Computed values

Crystal & Space group & System & Method & Result & experimental value \\
\hline
Mg2ZnO3 & Immm & - & AFQMC on cohesion (with the RPA's size correction) & auxiliary-field QMC cohesive energy E_coh 4.69 eV atom⁻¹; ratio of the correlation contribution to the total cohesive energy 33 % & - \\
monoclinic ordered Ba0.75Sr0.25I2 & No. 6 & - & diffusion Monte Carlo on cohesion (with LDA's fixed nodes, against r2SCAN) & DMC correction to the cohesive energy 0.13 eV atom⁻¹ & - \\
(01-12)-oriented alpha-Rh2O3 surface & - & - & r2SCAN & surface energy γ 1.59 J m⁻² & - \\
rhombohedral Dy2Fe12Al5 & No. 160 & - & r2SCAN & E_form -0.17 eV atom⁻¹ & - \\
LiPrSb & P4/nmm & (111) surface & r2SCAN & surface energy γ 0.74 J m⁻² & - \\
rock-salt YAs & No. 225 & - & r2SCAN+rVV10 & E_form -1.83 eV atom⁻¹ & formation enthalpy -324 kJ/mol (298 K, thermochemical tables) \\
Lu3Th & P63/mmc & - & r2SCAN & mean atomic volume 30.3 Å3/atom & - \\
Hf2NbFe8Al & P3m1 & - & the RPA on formation and cohesion (on r2SCAN's orbitals) & RPA formation energy -0.219 eV atom⁻¹; E_coh (RPA) 4.94 eV atom⁻¹ & - \\
orthorhombic Pb3O4 & No. 55 & - & r2SCAN+rVV10 & mean atomic volume 16.5 Å3/atom & Pb3O4 (P42/mbc): volume 18.20 Å³/atom (293 K, diffraction) \\
orthorhombic ordered Sn0.5Ge0.5O2 & No. 65 & - & r2SCAN & mean atomic volume 10.7 Å3/atom & - \\
hexagonal ErNbN2 & No. 194 & - & r2SCAN+rVV10 & mean atomic volume 11.8 Å3/atom & - \\
tetragonal LaMnSi & No. 129 & - & revTPSS & density 6.07 g/cm3; density of states at the Fermi level 0.52 per eV per atom & - \\
monoclinic LiAl2Te3I & No. 8 & - & r2SCAN+rVV10 & density 4.19 g/cm3; decomposition energy ΔEd (compound minus competing phases) 20 meV atom⁻¹; atomization energy per atom 3.33 eV atom⁻¹ & - \\
orthorhombic ZrAsTe & No. 71 & - & r2SCAN+rVV10 & density 6.85 g/cm3; decomposition energy ΔEd (compound minus competing phases) -13 meV atom⁻¹; atomization energy per atom 4.89 eV atom⁻¹; density of states at the Fermi level 0.11 per eV per atom & - \\
ilmenite-type CuVO3 & No. 148 & - & r2SCAN+rVV10 & mean atomic volume 9.8 Å3/atom & - \\
trigonal BaCa2P2 & No. 164 & - & AFQMC on cohesion (against r2SCAN+rVV10) & cohesive energy correction ΔE_coh from AFQMC -0.33 eV atom⁻¹ & - \\